Computed values

With r²SCAN+D3(BJ), we obtain for O2 Sn1 Zn1 [P21/m] an a-axis lattice constant of 4.786 Å, a b-axis lattice constant of 3.401 Å, a c-axis lattice parameter of 7.352 Å, a D_calc of 6.097 g/cm3, an average nearest-neighbor distance ⟨d_NN⟩ of 2.033 Å and a ∠(a, c) of the conventional cell of 100.5 degrees.

With TPSS, we obtain for Ca1 Pd8 Sn4 Sr1 [I422] (remark: doubtful: it includes the strain energy of another functional's geometry) a formation enthalpy of -0.67 eV/atom.

With DFT (r2SCAN), we obtain for Al1 Hf2 Nb1 [Cmcm] (-2% [001] uniaxial strain) an average volume per atom of 19.1 A^3/atom.

With TASK, we obtain for Cd1 Cu1 Se4 Zn2 [I-42m] (fixed MgCuZn2Se4 cell) a near-Fermi-level density of states (DOS, window half-width ≈ 0.2 eV) of 0.593 states/eV per atom.

Experiment gives C4H4GaI3N2 (P-1) a = 7.149, b = 9.399, c = 9.517 Å (single crystal, 123 K, single-crystal X-ray diffraction, on the paper's own axes). Calculations on C4H4GaI3N2 [P-1] (ε_biax = +1.6% in the (001) plane) with r²SCAN+D3(BJ) yield an a-axis lattice constant of 7.311 Å, a b-axis lattice constant of 9.514 Å, a c-axis lattice parameter of 9.385 Å, a D_calc of 3.164 g/cm3, an average nearest-neighbor distance ⟨d_NN⟩ of 1.496 Å and a minimum distance from H to its nearest neighbors of 1.082 Å.

With MACE-MPA-0 (machine-learned potential), we obtain for Au1 Co1 Cu1 In3 [P-3m1] (remark: without LO-TO splitting) a highest optical phonon frequency at Γ of 210 cm-1.

Calculations on Cs2MnF6 [P-3m1] (-1% biaxial strain in the (0001) plane) with DFT-PBEsol (remark: doubtful) yield an electron band mass of 8.93 m_e.

With r²SCAN+D4, we obtain for N [C2221] a median of the optical transition energies of 12.20 eV.